Simulation summary

Calculations on AuCuHgGeS4 (I-4, no. 82) with GGA-PBEsol yield a calculated bandgap energy of 0.00 eV. Calculations on Ta4TiVN6 (P-6) with HSE yield a calculated bandgap energy of 0.00 eV. Calculations on Ta2ZrTiN4 (P3m1, no. 156) with PBEsol+DMFT yield a calculated bandgap energy of 0.00 eV. With GGA-PBEsol, we obtain for MgInAlO4 (R3m, no. 160) a calculated bandgap energy of 2.57 eV. Calculations on Ti3SeS (Cmcm, no. 63) (at the lattice parameters of Zr3SeS) with GGA-PBEsol yield a calculated bandgap energy of 0.00 eV. With HSE, we obtain for In6Al2O (Fm-3m, no. 225) (at the lattice parameters of Sc6Al2O) a calculated bandgap energy of 0.00 eV. With GGA-PBEsol, we obtain for EuAgSeF (P4/nmm, no. 129) a calculated bandgap energy of 0.00 eV. As measured, it has a band gap of 2.11 eV (powder, diffuse reflectance spectroscopy). Calculations on α-PbBiVO5 (-0.5% strain applied along the [001] axis) with GGA-PBEsol yield a calculated bandgap energy of 2.75 eV. Calculations on Ni3Sn-type Ni3In (-1.6% strain applied along the [1-100] axis) with r²SCAN+rVV10 yield a calculated bandgap energy of 0.00 eV. In experiments on unstrained Ni3In (P63/mmc), the band gap is 0 eV (a metal, no gap). Calculations on Pb4CdS3Se2 (I4mm, no. 107) with HSEsol yield a calculated bandgap energy of 0.59 eV. With r²SCAN, we obtain for RbCdIrBr5Cl (P1) a calculated bandgap energy of 2.30 eV. With PBEsol0, we obtain for CsTiO6I (P312, no. 149) ((0001) plane strained biaxially by -3%) a calculated bandgap energy of 4.72 eV.